DFT results

1. B31 NiSi, biaxially strained by +2% in the (001) plane: r2SCAN meta-GGA volume 12.2 A^3/atom; vs expt.: unstrained NiSi (Pnma): volume 12.15 Å³/atom (diffraction)
2. SrVSb2 (space group I4/mmm, no. 139), biaxially strained by +0.5% in the (110) plane: GGA-PBEsol density of electronic states g(E) within roughly 0.2 eV on either side of the Fermi level 0.667 states/eV per atom, largest on-site spin moment 1.285 Bohr magnetons, strain-induced change in total energy 0.221 meV/atom, mean in-plane stress (negative in compression) 0.398 GPa
3. CaBe2As2 (space group P-3m1, no. 164), ε_[0001] = -1%, uniaxial: r2SCAN meta-GGA (remark: without LO-TO splitting) ω_max(Γ) 485 cm^-1
4. MoTaTe4 (space group P-6m2, no. 187): rev-vdW-DF2 mass density 8.355 g/cm^3, mean nearest-neighbour distance 2.768 Å, unit-cell edge length a 3.606 Å, lattice constant c 13.89 Å, mean distance d_avg of the 6 nearest atoms from the Ta site 2.791 Å
5. GaTa (space group Cmmm, no. 65), ε_[010] = -3%, uniaxial: GGA-PBE volume 16.6 A^3/atom
6. Al2SeS (space group P3m1, no. 156), ordered P3m1 structure with 0% unlike-atom pairs: MACE-MPA-0 (machine-learned potential) (remark: doubtful: it includes the strain energy of another functional's geometry) relative energy taking the P-6m2 atomic ordering with 33% unlike-species pairs as zero -3.922 meV/atom
7. WSeS (space group P-6m2, no. 187), ε_[11-20] = -0.75%, uniaxial: GFN1-xTB (tight binding) volume 17.8 A^3/atom
8. Sn2PbSiO8 (space group P2, no. 3): r2SCAN+rVV10 volume 11.1 A^3/atom
9. PbNiAsO4 (space group P-1, no. 2): r2SCAN meta-GGA total magnetic moment per atom 0.00 μ_B/atom
10. InGa2AsSb2 (space group Cm, no. 8): MACE-MPA-0+D3(BJ) (machine-learned potential) compression modulus 51 GPa
11. TaNbO5 (space group I4mm, no. 107): r2SCAN meta-GGA calculated minimum direct band gap 1.694 eV
12. Pb2HfTiO6 (space group P4mm, no. 99), biaxially strained by -0.8% in the (110) plane: GGA-PBEsol calculated electronic band gap 2.39 eV
13. TiV2NbO8 (space group Pm, no. 6): r2SCAN meta-GGA (remark: doubtful: it includes the strain energy of another functional's geometry) ΔH_f -2.82 eV/atom
14. AlBAs2 (space group R3m, no. 160), ε_[0001] = -1.5%, uniaxial: DFT-LDA mean transverse normal strain 0.338 %
15. Ti2NbVS8 (space group Pmmm, no. 47): GGA-PBE density of electronic states g(E) within roughly 0.4 eV on either side of the Fermi level 0.474 states/eV per atom, spin polarisation of the electronic states near the Fermi level 31.29 %, largest on-site spin moment 0.852 Bohr magnetons
16. GaAlP2 (space group P-4m2, no. 115), ε_[100] = -0.8%, uniaxial: GGA-PBE strain-induced change in total energy 0.569 meV/atom, σ_uniaxial (tensile > 0) -1.045 GPa